Calculated properties

According to r²SCAN, Cs2NaTiCl6 [Fm-3m] has a lattice constant a of 10.40 Å, a density of 3.240 g/cm³, a mean distance to the nearest neighbour of 2.717 Å and a shortest distance between two atoms of 2.434 Å. When it is measured, a = 10.394 Å (X-ray powder diffraction).
At the HLE16 level, Ag substituting for Si in beta-Si3N4 [P63/m] (1 in 18) shows a net spin moment of the cell of 3 μB and a largest spin moment on one atom of 0.646 μB.
At the HSE level, Ti substituting for Ru (site 2 of 2) in 6H-BaRuO3 [P63/mmc] (1 in 6) shows a spin polarisation near the Fermi level of -95.63 %, a net spin moment of the cell of 4 μB and a largest spin moment on one atom of 1.710 μB.
According to HISS, neutral antisite Ge on the Ga sublattice (Ge_Ga) (4-fold site) in Ga₃Zn₄Sr₂Ge [No. 21] (30 atoms per supercell) has a density of states within about 0.4 eV of the Fermi level of 0.281 states/eV per atom.
At the WC level, the (001) surface of TlCdBr3 [Pnma] (15.2 Å film) shows an electron affinity of 3.40 eV.
According to r²SCAN+D3(BJ)+SOC, a neutral H interstitial (Hᵢ) in Ti₂PBi [No. 194] (supercell size: 32 atoms, reference: pure elements) (remark: doubtful: it includes the strain energy of another functional's geometry) has a formation energy of 0.71 eV.
According to LDA, GaCu₂Au₆ [No. 12] has a density of states within about 0.4 eV of the Fermi level of 0.288 states/eV per atom.
According to r²SCAN+SOC, a (0001) slab of Pt₆Y₂Si [No. 166] (11.5 Å thick) has a work function of 4.90 eV.
According to optB86b-vdW, ZrSrTeO₆ [No. 149] has a theoretical widest gap near the Fermi level of 2.817 eV and a theoretical gap between filled and empty levels of 2.817 eV.
According to HSE, Ta₄B₇P [No. 191] (dopants far apart) has a density of states within about 0.4 eV of the Fermi level of 0.283 states/eV per atom.
At the WC level, Br substituting for S in Zn5SSe3Te [R3m] (1 in 4) (remark: doubtful: it includes the strain energy of another functional's geometry) shows a substitution energy of 1.37 eV.
According to r²SCAN, a (101̄0) slab of NiPtFe₂ [No. 166] (6.0 Å thick) has a magnetic moment of 1.81 μB per atom.
At the vdW-DF-C09 level, a neutral O interstitial (Oᵢ) in ZnSnSe₂ [No. 59] (supercell size: 32 atoms, reference: pure elements) (remark: doubtful: it includes the strain energy of another functional's geometry) shows a formation energy of -1.24 eV.
According to optB86b-vdW, Sn5Ge4Si7 [Pm] (remark: doubtful: it includes the strain energy of another functional's geometry) has a formation energy of 0.15 eV per atom.
According to HSE12s, a (112̄0) slab of YbCsS₂ [No. 166] (7.9 Å thick) (remark: 4f levels left out) has an ionization energy of 4.83 eV.
According to GGA-PBEsol, a Hg-for-Al substitution (Hg_Al) (next to 5 Al, 4 Co and 1 Sc) in Al₈Co₄Sc [No. 71] (1-in-16 replacement) (remark: doubtful: it relaxed to a cell whose proportions differ from the given one's by over 8%) has a density of states within about 0.4 eV of the Fermi level of 0.701 states/eV per atom.